Formula; Space group; System; measured; Theory; Remark; Result
tetragonal ordered In0.2Ga0.8Sb; I-4; -; -; DFT (r2SCAN); -; atomic volume 29.9 Å3/atom
monoclinic PdPt2IrSi4; Pm; -; -; DFT-LDA; -; electronic density of states near the Fermi level (within about 0.2 eV) 0.251 states/eV per atom
trigonal AlBN2; P3m1; -; -; DFT-LDA; -; calculated direct gap E_g,dir 5.323 eV
Sc5GaN6; C2/m; -; -; DFT (PBE); -; "theoretical density 4.643 g cm⁻³; average nearest-neighbor distance 2.220 angstrom; unit-cell parameter a 16.38 angstrom; lattice parameter b 3.168 angstrom; lattice parameter c 5.513 angstrom; conventional-cell β 108.8 °"
BaAg2Se2; I4/mmm; -; -; DFT (PBEsol); -; "theoretical density 7.142 g cm⁻³; average nearest-neighbor distance 2.861 angstrom; unit-cell parameter a 4.148 angstrom; lattice parameter c 13.81 angstrom; average distance from the Ag site to its 4 nearest neighbors 2.732 angstrom"
CuAu-ordered GaAs0.5P0.5; P-4m2; +3% (001) biaxial strain; -; rSCAN; -; "total energy per atom referenced to zero strain 15.56 meV/atom; mean biaxial stress (tension positive) 3.730 GPa"
monoclinic AlI; C2/m; -; -; r2SCAN+rVV10; -; electronic density of states near the Fermi level (within about 0.4 eV) 0.262 states/eV per atom
L12 Pt3Fe; Pm-3m; -; -; DFT (PBE); not the ground state; "electronic density of states near the Fermi level (within about 0.2 eV) 1.075 states/eV per atom; avg. Fermi velocity v_F 3.189 10⁵ m/s; spin polarization ratio near the Fermi energy -34.51 %; Hill-averaged shear modulus G_H 80.14 GPa; VRH-averaged elastic modulus E 214.8 GPa; stiffness matrix element C11 301.4 GPa"
rocksalt AlN; -; -; AlN (P63mc): volume = 10.43 Å³/atom (diffraction); revTPSS; -; atomic volume 8.3 Å3/atom
monoclinic InCu2ScO4; P2/m; uniaxial strain ∥ [100]: -3%; -; DFT (PBEsol); -; "total energy per atom referenced to zero strain 5.322 meV/atom; uniaxial stress (tension positive) -4.058 GPa"
monoclinic ordered Sn0.25Ge0.375Si0.375; Cm; -; -; PET-OMAD-S (machine-learned potential); -; atomic volume 24.2 Å3/atom
cubic Al3Cu; Pm-3m; -; -; EAM (force field); -; atomic volume 13.7 Å3/atom